First-principles data

When YPbPSe [P4/mmm] (on the lattice of YPbPS) is calculated with LDA (remark: doubtful), the DOS within ~0.2 eV of EF is 0.055 states/eV per atom. We ran rev-vdW-DF2 on WSnS2Te2 [P3m1] and found that its DOS within ~0.2 eV of EF is 0.565 states/eV per atom. We ran r²SCAN on MoTi [Pm-3m] and found that its DOS within ~0.2 eV of EF is 1.746 states/eV per atom and its ⟨vF⟩ is 4.196 10⁵ m/s. We ran PBEsol on Ru3Ir2Co [C2/m] (+1% biaxial strain in the (100) plane) and found that its DOS within ~0.2 eV of EF is 1.069 states/eV per atom, its spin polarization near EF is -1.60 %, its maximum spin magnetic moment on a single atom is 0.708 μB, its strain energy per atom is 5.574 meV/atom and its mean biaxial stress (tension positive) is 6.811 GPa. When AlNdGe [I41md] (+2.4% equibiaxial strain in (001)) is calculated with LAK, the DOS within ~0.2 eV of EF is 0.951 states/eV per atom, the spin polarization near EF is 73.09 %, the maximum spin magnetic moment on a single atom is 3.013 μB, the strain energy per atom is 9.862 meV/atom and the mean biaxial stress (tension positive) is 2.805 GPa. When unstrained AlNdGe (tetragonal LaPtSi type, I41md) is measured, the ordered moment is 3.03 μB (for Nd, 1.5 K, single crystal neutron diffraction). We ran optB88-vdW on Ti2Rh [I4/mcm] and found that its DOS within ~0.2 eV of EF is 1.765 states/eV per atom. We ran r2SCAN+rVV10 on AlGaNAs [R3m] (using the GaAlNSb cell parameters) and found that its DOS within ~0.2 eV of EF is 0.240 states/eV per atom. We ran LDA on RuTaO4 [Cmmm] and found that its DOS within ~0.2 eV of EF is 0.638 states/eV per atom. When PdWGe2 [P21] is calculated with revPBE, the DOS within ~0.2 eV of EF is 0.329 states/eV per atom. We ran LDA on SnInZn3Ag3 [Pm] and found that its DOS within ~0.2 eV of EF is 0.336 states/eV per atom. When Al2CuAg [P-3m1] is calculated with AM05, the DOS within ~0.2 eV of EF is 0.385 states/eV per atom and the ⟨vF⟩ is 9.986 10⁵ m/s. We ran PBEsol on HgNd2GeO6 [P4/mmm] and found that its DOS within ~0.2 eV of EF is 1.239 states/eV per atom, its spin polarization near EF is 97.21 % and its maximum spin magnetic moment on a single atom is 3.153 μB. We ran PBE on a two-dimensional structure of Sc2C2IBr (using the Y2C2IBr cell parameters) and found that its DOS within ~0.2 eV of EF is 0.387 states/eV per atom. When CuRh [Pm-3m] is calculated with PBEsol, the DOS within ~0.2 eV of EF is 1.422 states/eV per atom, the ⟨vF⟩ is 3.128 10⁵ m/s, the spin polarization near EF is -18.78 %, the shear modulus (VRH average) is 49.21 GPa, the Young's modulus E in the Hill approximation is 137.2 GPa and the second-order elastic constant C11 is 221.9 GPa. When SnTa2 [P63/mmc] is calculated with AM05, the DOS within ~0.2 eV of EF is 0.825 states/eV per atom. We ran PBEsol on Ni4SiGe3 [Pm] (-1% uniaxial strain along [001]) and found that its DOS within ~0.2 eV of EF is 0.279 states/eV per atom, its strain energy per atom is 0.557 meV/atom and its tension-positive uniaxial stress is -1.213 GPa.